Simulation summary

Compound & Space group & Case & observed & Method & Remark & Result \\
\hline
HgGa$_{4}$P$_{4}$Te & R3m, #160 & -1.2% biaxial strain parallel to (0001) & - & DFT-HSE06 & - & average volume per atom 22.3 Å³/atom \\
RbNaLi$_{2}$Te$_{2}$ & P4mm, #99 & - & - & WC & - & conduction-band effective mass 0.24 mₑ \\
ScGa$_{2}$Al$_{3}$ & P-4m2, #115 & - & - & TM & - & density of states N(E) averaged over approximately E$_{F}$ ± 0.2 eV 0.505 states/eV per atom \\
Nb$_{2}$IrCo$_{5}$ & Amm2, #38 & - & - & DFT-PBEsol & without LO-TO splitting & ω$_{max}$(Γ) 289 cm⁻¹ \\
Hf$_{2}$ZrVZn$_{2}$Ga$_{2}$ & C222, #21 & - & - & DFT-r2SCAN & - & average volume per atom 16.9 Å³/atom \\
Co$_{2}$PdPt$_{5}$ & I4/mmm, #139 & +2.4% axial strain in the [001] direction & - & DFT-HSE06 & - & density of states N(E) averaged over approximately E$_{F}$ ± 0.2 eV 0.480 states/eV per atom; degree of spin polarisation around E$_{F}$ -18.82 %; maximum site-projected spin moment 2.523 Bohr magnetons; stress along the uniaxial loading direction (positive for tension) 4.142 GPa \\
LiCuGa$_{2}$Se$_{2}$S$_{2}$ & C2, #5 & -2.4% biaxial strain parallel to (010) & - & DFT-PBEsol & without LO-TO splitting & ω$_{max}$(Γ) 437 cm⁻¹ \\
CdHg$_{2}$MgTe$_{4}$ & I-4, #82 & - & - & DFT (LDA) & doubtful: it includes the strain energy of another functional's geometry & E$_{f}$ -0.36 eV per atom \\
TiSiC$_{2}$ & P-4m2, #115 & +2.4% axial strain in the [100] direction & - & DFT-r2SCAN & without LO-TO splitting & ω$_{max}$(Γ) 758 cm⁻¹ \\
Cd5S2Te3 & R3m & - & - & DFT-r2SCAN & - & theoretical lowest direct bandgap 0.505 eV \\
VTe2 & R3m & on the lattice of TaTe2 & - & r²SCAN+rVV10 & without LO-TO splitting & ω$_{max}$(Γ) 282 cm⁻¹ \\
La$_{2}$Sc$_{2}$AlN$_{5}$ & R3m, #160 & - & - & BEEF-vdW & - & theoretical lowest direct bandgap 0.514 eV \\
Nb$_{6}$PdGa & Pm-3, #200 & - & - & SOGGA & - & average volume per atom 16.7 Å³/atom \\
ZnGa$_{2}$Se$_{4}$ & P-42m, #111 & - & ZnGa2Se4 (alloy, I-42m): highest zone-centre phonon = 265.3 cm⁻¹ (Raman) & HISS & without LO-TO splitting & ω$_{max}$(Γ) 284 cm⁻¹ \\
Ir$_{4}$Ni$_{2}$AlIn$_{5}$ & I4/mmm, #139 & - & - & DFT-r2SCAN & - & density of states N(E) averaged over approximately E$_{F}$ ± 0.4 eV 0.318 states/eV per atom \\
HfTa$_{3}$C$_{4}$ & Cmmm, #65 & - & - & DFT-PBEsol & - & Debye temperature Θ$_{D}$ from the average sound velocity 584.9 K \\